With r2SCAN, we obtain for Cs4Cu2PdS6 (space group C2/m) a density of 3.70 g/cm³, an energy above competing phases of 45 meV/atom and a cohesive energy of 3.34 eV/atom. Calculations on O8UV2 (space group C2/m) (without spin polarization) with r2SCAN+rVV10 yield a volume of 13 Å³/atom. Measurements on O8UV2 (Pnma) find a volume of 15.90 Å³/atom (diffraction). Calculations on HgN2S2Th2 (space group P42/nmc) with HSE06 yield a calculated band gap of 2.0 eV. Calculations on norbergite (F2Mg3O4Si) with r2SCAN yield a calculated least direct gap of 6.12 eV. Calculations on As3B4O16Sb (space group P-4) with r2SCAN+rVV10 yield a cohesive energy of 5.29 eV/atom. With r2SCAN+rVV10, we obtain for CdMoTi2 (space group Cmmm) a formation energy of -0.1 eV/atom. Calculations on BeH2 (space group I-42d) with r2SCAN yield a volume of 8 Å³/atom. As measured, BeH2 (Ibam) has a volume of 8.09 Å³/atom (diffraction). With HSE06, we obtain for Bi3Br3O4Sr (space group I4mm) a calculated least direct gap of 1.86 eV.